Simulation summary

TiNbAl₂ intermetallic [P4/mmm], 1/1 SL
functional: PBEsol
second-order elastic constant C33: 200.3 GPa
second-order elastic constant C44: 119.7 GPa
Poisson's ratio (Hill): 0.289
polycrystalline longitudinal sound velocity: 6.717 km s⁻¹
transverse acoustic velocity vT in polycrystalline form: 3.659 km s⁻¹
θD from elastic constants: 481.5 K

AlB2-type hafnium diboride [P6/mmm]
functional: LDA
second-order elastic constant C33: 520.7 GPa
second-order elastic constant C44: 295.3 GPa
Poisson's ratio (Hill): 0.138
polycrystalline longitudinal sound velocity: 7.434 km s⁻¹
transverse acoustic velocity vT in polycrystalline form: 4.818 km s⁻¹
θD from elastic constants: 742.8 K
experiment: Poisson's ratio 0.12 (polycrystal), Debye temperature 499 K (calorimetric, low temperature, acoustic modes only convention, low-temperature heat capacity)

Nb₂Co₃Ru intermetallic [R3̄m]
functional: PBEsol
second-order elastic constant C33: 429.0 GPa
second-order elastic constant C44: 110.6 GPa
ω_max(Γ) of the simulation cell: 357.4 cm^-1
Poisson's ratio (Hill): 0.307
polycrystalline longitudinal sound velocity: 6.525 km s⁻¹
transverse acoustic velocity vT in polycrystalline form: 3.442 km s⁻¹

HfNbSeSTe₂ [P3m1], 1/1 SL
functional: rVV10
second-order elastic constant C33: 46.44 GPa
second-order elastic constant C44: 12.83 GPa
ω_max(Γ) of the simulation cell: 292.4 cm^-1
Poisson's ratio (Hill): 0.244